Calculated properties

## bcc copper
EAM (force field) results
volume: 12.2 Å3/atom
experiment: Cu (Fm-3m): volume 11.58 Å³/atom (diffraction)

## silicon (Ia-3), at 1.5 GPa
r2SCAN results
volume: 18.0 Å3/atom
experiment: Si (Ia-3) at ambient pressure: volume 18.26 Å³/atom (diffraction)

## VRuO4 (Cmmm)
PBEsol results
volume: 9.9 Å3/atom

## Nb3CN2 (C2/m), -0.75% biaxial strain in the (001) plane
PBEsol results
volume: 10.6 Å3/atom

## AlB2-type yttrium diboride, -1% uniaxial strain along [11-20]
PBEsol results
volume: 11.7 Å3/atom
experiment: unstrained YB2 (P6/mmm): volume 12.12 Å³/atom (diffraction)

## Ga2TeS (P4/mmm)
MACE-MPA-0 (machine-learned potential) results
volume: 22.2 Å3/atom

## Pb2ZrTiO6 (P4/mmm)
PBEsol results
volume: 13.2 Å3/atom

## Fe4SbAs (P4mm)
PET-OMat-S (machine-learned potential) results
volume: 14.6 Å3/atom

## Ba2HfTiO6 (Fm-3m)
PET-OMAD-S (machine-learned potential) results
remark: doubtful: the cells may differ in a second way, such as a distortion that only some of them made, so their differences needn't come from the stated change
volume: 13.4 Å3/atom

## Mo3ReS8 (P-6m2), at 1.5 GPa
PBE+D3(BJ) results
volume: 16.7 Å3/atom

## Mg2TiGeSe6 (R3)
PBE results
volume: 23.1 Å3/atom

## Cs2Pd2PtS4 (Fmmm)
r2SCAN results
volume: 27.2 Å3/atom

## Ge5S2Se3 (C2/m)
PBEsol results
volume: 20.5 Å3/atom

## In2TeS (Fmmm), +3% biaxial strain in the (010) plane
SevenNet-l3i5 (machine-learned potential) results
volume: 31.9 Å3/atom

## NaRbNbSe2 (P3m1)
PBE results
volume: 28.2 Å3/atom

## copper(I) bromide (P6_3/mmc)
GFN1-xTB (tight binding) results
volume: 22.6 Å3/atom
experiment: CuBr (F-43m): volume 23.09 Å³/atom (diffraction)

## HgIn2Te4 (C2)
r2SCAN results
volume: 36.3 Å3/atom
experiment: HgIn2Te4 (I-4): volume 33.81 Å³/atom (diffraction)

## ScPb2TaO6 (Amm2)
PET-OMat-S (machine-learned potential) results
volume: 14.2 Å3/atom

## K3NiV2O8 (P-3m1)
PBE+U results
volume: 15.6 Å3/atom

## Hf4SnGeSi2O16 (P-4m2)
PET-OMat-S+D3(BJ) (machine-learned potential) results
volume: 11.6 Å3/atom

## RbScHf2O6 (Amm2), at 2.5 GPa
PBE results
volume: 13.9 Å3/atom

## LaAg (Pm-3m)
PET-OMat-S (machine-learned potential) results
volume: 28.2 Å3/atom
experiment: volume 26.58 Å³/atom (diffraction)

## dicalcium ruthenate (Cmce)
PBEsol results
remark: doubtful
volume: 12.2 Å3/atom
experiment: Ca2RuO4 (Pbca): volume 12.69 Å³/atom (diffraction)

## Cu2Co2N (P4/mmm)
PBE results
volume: 10.9 Å3/atom